Calculated properties

According to revTPSS, Tl3AsSe3 (space group R3m) has a volume of 28.6 Å^3/atom. As measured, Tl3AsSe3 (R3m) has a volume of 28.50 Å³/atom (diffraction). According to B3LYP, SrIn2As2 (space group P63/mmc) has a volume of 29.9 Å^3/atom.